cubic CaTiO3 [Pm-3m] by DFT-PBEsol => calculated band gap Eg 1.89 eV [lab value: CaTiO3 (Pnma): band gap 3.6 eV (approximate)]
CuBS2 [I-42d], -1.2% biaxial strain in the (001) plane by GLLB-SC => calculated band gap Eg 3.21 eV [lab value: CuBS2 (I-42d): optical gap 3.61 eV (at an unstated temperature, by diffuse reflectance, on a powder)]
CdBiO2Cl [No. 11], +1% uniaxial strain along [001] by PBE+D3 => calculated band gap Eg 2.92 eV
KCdSb [P4/nmm], -2% biaxial strain in the (001) plane by DFT (LDA) => calculated band gap Eg 0.00 eV
ordered Sc0.75In0.25N [No. 65], +2% uniaxial strain along [001] by HSEsol => calculated band gap Eg 1.74 eV
Ga3PAs2 [No. 44] by GW (G0W0 from PBE) => calculated band gap Eg 1.74 eV
SnSi2Ge3 [No. 44] by optB88-vdW (remark: doubtful: the gap is so narrow that the bands may be crossed or inverted) => calculated band gap Eg 0.08 eV
H12CuSnN2O6 [No. 2] by hybrid DFT (HSE06) => calculated band gap Eg 4.01 eV
TiSnS4 [No. 74], +1% uniaxial strain along [100] by DFT (LDA) => calculated band gap Eg 0.00 eV
ordered Ba0.5Ca0.5Hf0.5Zr0.5O3 [No. 82] by mBJ => calculated band gap Eg 4.99 eV
Hf2N2S [No. 194] by revPBE => calculated band gap Eg 0.89 eV
NiMn [P4/mmm], -1.5% uniaxial strain along [001] by DFT-PBE => calculated band gap Eg 0.00 eV [lab value: unstrained NiMn (L1_0, P4/mmm): band gap 0 eV (a metal, no gap)]
Ti3Pd4NiSi8 [No. 6] by DFT (LDA) => calculated band gap Eg 0.00 eV
L12 TiPd3 [No. 221] by PBEsol+SOC => calculated band gap Eg 0.00 eV
ordered Al0.75In0.25As [No. 215] by HSE06@PBE => calculated band gap Eg 2.07 eV
CoNi4Si10 [C2/m], +1% biaxial strain in the (001) plane by DFT-PBE => calculated band gap Eg 0.00 eV